rev-vdW-DF2 predicts that PbSi2C2Sn (P3m1) (remark: doubtful: it includes the strain energy of another functional's geometry) has a heat of formation of 0.51 eV/atom.
GFN1-xTB (tight binding) gives CoNi3Si8 (Pmmm, No. 47) (+2.4% axial strain in the [001] direction) a volume of 14.6 Å^3/atom.
DFT-PBEsol predicts that IrNiGe (P6_3/mmc, No. 194) has a density of electronic states g(E) within roughly 0.2 eV on either side of the Fermi level of 0.514 states/eV per atom.
mBJ predicts that HgSiO3 (C2/m, No. 12) (at a pressure of 4 GPa) has a calculated E_g^dir of 1.732 eV.
r2SCAN+D4 gives trigonal Te (P3121) (+1.5% shear strain between [1-100] and [11-20]) a calculated E_g^dir of 0.354 eV. When unstrained Te (P3121) is measured, the band gap is 0.33 eV (298 K).
DFT-PBE gives γ-iron orthosilicate (+1.5% (001) biaxial strain) a density of electronic states g(E) within roughly 0.4 eV on either side of the Fermi level of 0.438 states/eV per atom, a spin polarisation of the electronic states near the Fermi level of -99.90 %, a largest local spin magnetic moment μ_spin of 3.586 Bohr magnetons, an E_strain of 3.828 meV atom⁻¹ and an average in-plane stress (tensile positive) of 4.119 GPa. In experiments on unstrained Fe2SiO4 (fayalite, Pnma), the ordered moment is 4 μB (for Fe, 10 K, M2 site, neutron diffraction).
DFT-r2SCAN gives YFe4Co3O12 (Im-3, No. 204) a calculated band gap on the k-point mesh, which may exceed the true gap (0 if below 0.1 eV) of 0.00 eV.
DFT-PBE predicts that GaAl3PSbAs2 (Amm2) (+1.2% biaxial strain in the (001) plane) has a largest Al–ligand distance in the first coordination shell of 2.637 Å and a strain perpendicular to the (001) plane of -1.127 %.
MS2 predicts that Cs2SnBr3I3 (Fmm2, No. 42) (+3% shear, axes [001] and [010]) has an electron band mass of 0.29 m0.
SCAN predicts that HfZr3O8 (P2, No. 3) has a calculated E_gap of 4.91 eV.
DFT-PBE gives ZnSe (zinc selenide) (remark: without LO-TO splitting) an ω_max(Γ) of 196 cm^-1. When it is measured, the highest zone-centre phonon is 207 cm⁻¹ (zincblende, Raman scattering).
PBE0 predicts that CaSe (calcium selenide) (Fm-3m, No. 225) has a calculated E_gap of 3.94 eV. In experiments on CaSe (Fm-3m), the band gap is 3.85 eV (NaCl type, single crystal, 2 K, indirect, X conduction band to Γ valence band).